Simulation summary

## VMnB$_{4}$ (P$\bar{6}$m2, no. 187)
DFT (r2SCAN) results
incompressibility: 241 GPa

## CsCeS$_{2}$ (R$\bar{3}$m, no. 166)
DFT (r2SCAN) results
G: 22 GPa
Young's modulus: 56 GPa

## Rb2NaCoF6 (Fm-3m)
r²SCAN+rVV10 results
atomic volume: 13.9 Å³/atom

## LuYF$_{6}$ (P$\bar{6}$, no. 174)
DFT (r2SCAN) results
ρ$_{calc}$: 6.05 g/cc
E$_{compound}$ − E$_{competing}$ phases: 17 meV per atom
E$_{coh}$ per atom: 6.14 eV atom⁻¹

## Mn2Be2Al (I4/mmm)
DFT (r2SCAN) results
formation enthalpy: 0.15 eV atom⁻¹

## U5C2PS2 (R-3m)
DFT (r2SCAN) results
remark: the magnetic order is undecided
total magnetic moment per atom: 1.13 Bohr magnetons per atom

## Lu$_{3}$NiCu$_{2}$Al$_{3}$ (P$\bar{6}$2m, no. 189)
DFT (r2SCAN) results
atomic volume: 17.6 Å³/atom

## LiO$_{2}$ (Pnma, no. 62)
DFT (r2SCAN) results
formation enthalpy: -0.98 eV atom⁻¹

## half-Heusler MgNiSb (F$\bar{4}$3m, no. 216)
DFT (PBEsol) results
calculated band gap: 0.00 eV

## Ba$_{2}$EuAsO$_{6}$ (Fm$\bar{3}$m, no. 225)
DFT (PBEsol) results
Hubbard-I promotion energy of an f electron into empty conduction states: 8.1 eV

## YOCl (R$\bar{3}$m, no. 166)
vdW-DF3-opt2 results
atomic volume: 19.0 Å³/atom
measured: YOCl (P4/nmm): volume 16.75 Å³/atom (diffraction)

## (C$_{2}$H$_{6}$O)(Cl$_{2}$) (P2$_{1}$/m, no. 11)
r²SCAN+D4 results
total magnetic moment per atom: 0.00 Bohr magnetons per atom